Calculated properties

Task: estimate the HSE result for tetragonal ordered MgSe0.2S0.8(112) surface (I4/mmm, no. 139) (terminated by MgS over MgS, MgS and MgS, from the bulk band edges).
Answer: ionization potential 5.88 eV

Q: What does HSE give for monoclinic ordered Cu2Hg0.6Zn0.4SnS4(001) surface (C2, no. 5) (terminated by a half layer of Hg over S, Cu, S, Sn and S, from the bulk band edges)?
A: The ionization potential is 5.50 eV.

Task: estimate the HSE result for monoclinic ordered CuAlTe0.5Se1.5(110) surface (C2, no. 5) (terminated by Cu over Se, from the bulk band edges).
Answer: ionization potential 5.65 eV

Q: What does r²SCAN give for the (100) surface of monoclinic Sr2B2O5 (distrontium diborate) (P21/c, no. 14) (terminated by O over Sr and O, from the bulk band edges)?
A: The ionization potential is 4.92 eV.

Q: What does r2SCAN+rVV10 give for the (001) surface of CaYAuTe3 (P21/m) (ending in 2 Te over Y, from the bulk band edges)?
A: The ionization potential is 4.80 eV.

Task: estimate the r²SCAN result for the (010) surface of orthorhombic CaSnO3 (calcium metastannate) (Pnma, no. 62) (terminated by CaO over O, from the bulk band edges).
Answer: ionization potential 5.21 eV
Experiment gives CaSnO3 (Pnma) an ionisation energy of 8.305 eV (film, 12 nm, in situ UPS).

Task: estimate the HSE result for the (001) surface of juangodoyite Na2Cu(CO3)2 (P21/c) (ending in NaO over CO, from the bulk band edges).
Answer: ionization potential 7.05 eV

Task: estimate the HSE result for rhombohedral C3In2N6(11-20) surface (R-3c, no. 167) (terminated by CN4 over 2 C, from the bulk band edges).
Answer: ionization potential 7.77 eV

Task: estimate the HSE result for tetragonal HfNi4Sb4Ti2(110) surface (I-42m, no. 121) (terminated by Ni over Ti2Sb2, from the bulk band edges).
Answer: ionization potential 4.69 eV

Q: What does HSE give for barite-type barium beryllium fluoride(210) surface (terminated by F over F and BaBeF, from the bulk band edges)?
A: The ionization potential is 10.59 eV.

Task: estimate the r2SCAN+U result for rhombohedral B2CaFe2O7(10-14) surface (R32, no. 155) (terminated by O over Fe, from the bulk band edges).
Answer: ionization potential 7.29 eV

Q: What does HSE give for the (001) surface of RbCrI3 (C2/c) (ending in Rb over 2 I, from the bulk band edges)?
A: The ionization potential is 5.43 eV.